First-principles data

- chalcopyrite silver indium selenide, geometry: r2SCAN-rVV10: G0W0 and the Wannier-Mott model, for the lowest exciton, which may be dark or indirect (remark: with the binding by the Wannier–Mott model) computed optical energy gap 1.08 eV; vs experiment: band gap 1.24 eV (chalcopyrite, 300 K)
- copper(I) azide in I4₁/a, based on the r2SCAN crystal structure: G0W0 and the Wannier-Mott model, for the lowest exciton, which may be dark or indirect (remark: with the binding by the Wannier–Mott model) computed optical energy gap 2.64 eV; vs experiment: band gap 4.17 eV
- platinum diselenide in P3̄m1, based on the r2SCAN crystal structure: G0W0 and the Wannier-Mott model, for the lowest exciton, which may be dark or indirect (remark: estimated for the indirect exciton, with the direct one at 1.20 eV, and with the binding by the Wannier–Mott model) computed optical energy gap 0.81 eV; vs experiment: PtSe2 (1T, P-3m1): band gap 0.62 eV (film, bilayer, scanning tunneling spectroscopy)
- Pb2VO2(SeO3)2Cl in P21, on the r2SCAN structure: G0W0 and the Bethe-Salpeter equation, for the lowest exciton, which may be dark or indirect (remark: estimated for the indirect exciton, with the direct one at 2.38 eV) computed optical energy gap 2.33 eV; vs experiment: Pb2VO2(SeO3)2Cl (monoclinic): band gap 2.41 eV
- KAg2SbS4 in I-42m, on the r2SCAN+rVV10 structure: G0W0 and the Wannier-Mott model, for the lowest exciton, which may be dark or indirect (remark: estimated for the indirect exciton, with the direct one at 2.34 eV, and with the binding by the Wannier–Mott model) computed optical energy gap 1.45 eV
- BST50 in Fm3̄m, based on the r2SCAN crystal structure: G0W0 and the Bethe-Salpeter equation, for the lowest exciton, which may be dark or indirect computed optical energy gap 2.97 eV; vs experiment: Ba0.5Sr0.5TiO3 (alloy, Pm-3m): optical gap 3.2 eV (film, spin-coated at 8000 rpm on Si, annealed at 850 C, Tauc plot from reflectance)
- mixed-valence perovskite CsAuCl₃, geometry: r2SCAN-rVV10: G0W0 and the Wannier-Mott model, for the lowest exciton, which may be dark or indirect (remark: with the binding by the Wannier–Mott model) computed optical energy gap 1.11 eV
- PbFCl-type lanthanum oxychloride, based on the r2SCAN crystal structure: G0W0 and the Bethe-Salpeter equation, for the lowest exciton, which may be dark or indirect computed optical energy gap 5.91 eV
- zinc blende copper(I) bromide, based on the r2SCAN crystal structure: r2SCAN with independent particles and G0W0's gap, where absorption reaches 1 per μm computed optical energy gap 2.46 eV; vs experiment: band gap 2.91 eV (zinc blende, 300 K)
- ceria (CeO2) in Fm-3m, on the r2SCAN structure: r2SCAN with independent particles and G0W0's gap, where absorption reaches 1 per μm (remark: by direct transitions alone, 0.13 eV above the indirect gap) computed optical energy gap 3.38 eV; vs experiment: optical gap 3.25 eV (from O 2p to Ce 4f states, at an unstated temperature, by diffuse reflectance)
- tetragonal scheelite bismuth vanadate in I4₁/a, based on the r2SCAN crystal structure: G0W0 and the Bethe-Salpeter equation, for the lowest exciton, which may be dark or indirect (remark: estimated for the indirect exciton, with the direct one at 3.07 eV) computed optical energy gap 3.00 eV
- copper zinc germanium selenide in I4̄, based on the r2SCAN crystal structure: G0W0 and the Wannier-Mott model, for the lowest exciton, which may be dark or indirect (remark: with the binding by the Wannier–Mott model) computed optical energy gap 0.91 eV; vs experiment: band gap 1.38 eV (powder, diffuse reflectance)